{"compound": "monoclinic Ni9Hf2Ca", "space_group": "C2/m", "method": "HSE12", "remark": "doubtful: the run may have ended in a false, metastable or unconverged electronic or spin state", "density of states within about 0.4 eV of the Fermi energy [states/eV per atom]": 0.353, "electron spin polarization in an energy window around EF [%]": -1.51, "largest local spin magnetic moment μ_spin [μB]": 0.904}
{"compound": "rhombohedral Cd2YSbO6", "space_group": "R3", "system": "substitutional P on the Sb site (P_Sb), 1/4 substitution", "method": "hybrid DFT (HSE06)", "substitution energy E_sub [eV]": -0.50}
{"compound": "rhombohedral potassium metaniobate", "space_group": "R3m", "system": "substitutional Ni on the Nb site (Ni_Nb), 11.1% Ni-doped", "method": "mBEEF", "remark": "doubtful", "total magnetic moment per cell [μB]": 1}
{"compound": "hexagonal Ni4Zr3Si2", "space_group": "P-62m", "system": "(10-10)-oriented surface, thickness t = 21.8 Å", "method": "DFT (PBEsol)", "surface energy σ [J m-2]": 2.41}
{"compound": "rhombohedral silver thioaluminate", "space_group": "R-3m", "method": "r2SCAN+D3(BJ)", "formation energy per atom [eV atom⁻¹]": -0.92}
{"compound": "Pb3S2I2", "system": "thin (110)-oriented layer, ca. 12 Å thick, in the ordered crystal's own setting, outermost Pb sites occupied by Sr", "method": "DFT (PBEsol)", "E_vac − E_CBM [eV]": 3.95}
{"compound": "tetragonal PtCo2Ti", "space_group": "P4_2/mmc", "system": "substitutional Zr on the Ti site (Zr_Ti), 1/8 substitution", "method": "DFT (PBEsol)", "density of states within about 0.4 eV of the Fermi energy [states/eV per atom]": 0.955, "electron spin polarization in an energy window around EF [%]": -41.99, "total magnetic moment per cell [μB]": 12.87, "largest local spin magnetic moment μ_spin [μB]": 1.030}
{"compound": "hexagonal Hg2U", "space_group": "P6/mmm", "method": "MACE-MPA-0 (machine-learned potential)", "average volume per atom [A^3/atom]": 23.1, "observed": "volume 23.00 Å³/atom (diffraction)"}
{"compound": "orthorhombic Ga3Co2Ti", "space_group": "Cmcm", "method": "MACE-MPA-0 (machine-learned potential)", "K0 [GPa]": 109}
{"compound": "trigonal MnAgSe2", "space_group": "P-3m1", "method": "DFT (r2SCAN)", "a-axis lattice constant [Å]": 3.819, "length of lattice vector c [Å]": 6.429}
{"compound": "tetragonal ZnPd5P", "space_group": "P4/mmm", "system": "neutral P on the Zn site (P_Zn), 28 atoms per supercell, pure elements as reference", "method": "r2SCAN+rVV10", "E_form [eV]": 0.31}
{"compound": "tetragonal AuCoFe2N", "space_group": "P4/mmm", "method": "PET-OMat-S (machine-learned potential)", "E_mix (ref. Co3AuN and Fe3AuN, both Pm-3m) [meV/atom]": -14.02}
{"compound": "WPd4Au", "space_group": "Pmmm", "system": "(110) surface, 4.5 Å film", "method": "MS-PBEl", "remark": "doubtful: it includes the strain energy of another functional's geometry", "surface energy σ [J m-2]": 1.52}
{"compound": "orthorhombic Sn4AgRu", "space_group": "Fmmm", "system": "substitutional As on the Sn site (As_Sn), 1/16 substitution", "method": "DFT (r2SCAN)", "density of states within about 0.4 eV of the Fermi energy [states/eV per atom]": 0.329}
{"compound": "orthorhombic GaRhY", "space_group": "Pnma", "system": "(010)-oriented surface, thickness t = 4.3 Å", "method": "DFT-LDA", "WF [eV]": 3.37}
{"compound": "L12 Cu3Au", "system": "substitutional W on the Cu site (W_Cu), 1/24 substitution", "method": "hybrid DFT (HSE06)", "substitution energy E_sub [eV]": 3.00}
{"compound": "BPSe4", "space_group": "I-4", "system": "neutral Se-on-B antisite, 30-atom cell", "method": "DFT (PBEsol)", "remark": "doubtful: the moment doesn't fit the electron count, so bands are partly filled on this k-mesh", "total magnetic moment per cell [μB]": 0.690, "largest local spin magnetic moment μ_spin [μB]": 0.146}
{"compound": "triclinic YSrO", "space_group": "P-1", "system": "neutral missing O atom (v_O) (site 1 of 2), simulation box of 36 atoms", "method": "DFT (r2SCAN)", "average outward displacement of the defect's nearest neighbors [Å]": 0.042, "maximum host-atom displacement [Å]": 0.055}
{"compound": "orthorhombic Cu3Fe2Ni3", "space_group": "Cmmm", "method": "DFT (r2SCAN)", "magnetic moment per atom [Bohr magnetons per atom]": 1.06}
{"compound": "orthorhombic zinc tin diphosphide", "space_group": "Fdd2", "method": "hybrid DFT (HSE06)", "hole effective mass (harmonic mean over directions) [m_0]": 0.201}
{"compound": "tetragonal GaRh2Ta", "space_group": "P4/mmm", "system": "(110)-oriented surface, thickness t = 8.1 Å", "method": "r2SCAN+D3(BJ)-ATM+SOC", "calculated bandgap energy [eV]": 0.00}
{"compound": "rhombohedral Al4NiCo2Rh", "space_group": "R-3m", "method": "DFT (r2SCAN)", "a-axis lattice constant [Å]": 4.088, "length of lattice vector c [Å]": 20.07}
{"compound": "BaAgSF", "space_group": "P4/nmm", "system": "(100) surface, 12.6 Å film", "method": "BEEF-vdW", "E_vac − E_CBM [eV]": 2.85}
{"compound": "cubic In2Ni6N", "space_group": "Fm-3m", "system": "neutral missing N atom (v_N), 36 atoms per supercell, pure elements as reference", "method": "r2SCAN+rVV10", "E_form [eV]": 0.78}